When unstrained BCr2 (I4/mcm) is measured, the volume is 9.67 Å³/atom (diffraction). CuAl2-type BCr2 ((001) plane strained biaxially by +2%) was studied in r2SCAN+rVV10, where its volume per atom equals 9.4 A^3/atom. Within PBEsol, Co4Ni (Immm) ((100) plane strained biaxially by +1%) is found to have a volume per atom of 10.5 A^3/atom. When RbCdCO3F (P-6c2) is measured, the volume is 15.23 Å³/atom (293 K, diffraction). Within PBEsol, RbCdCO3F (P-6m2) is found to have a volume per atom of 14.6 A^3/atom. Within HSE06, ClF6K (R-3m) ((11-20) plane strained biaxially by +1.6%) is found to have a volume per atom of 16.1 A^3/atom. Measurements on unstrained Mg3Nb6O11 (P-3m1) find a volume of 11.80 Å³/atom (diffraction). Mg3Nb6O11 (P-3m1) (+1.5% biaxial strain in the (10-10) plane) was studied in PET-OMat-S (machine-learned potential), where its volume per atom equals 12.5 A^3/atom. Within PET-OMat-S (machine-learned potential), NiO4Rb4 (C2/m) is found to have a volume per atom of 21.6 A^3/atom. When BaSn2 (P-3m1) is measured, the volume is 34.65 Å³/atom (293 K, diffraction). BaSn2 (Pnma) was studied in r²SCAN, where its volume per atom equals 37.3 A^3/atom. BaAg2SiS3Se (P1) was studied in SG4, where its volume per atom equals 22.8 A^3/atom.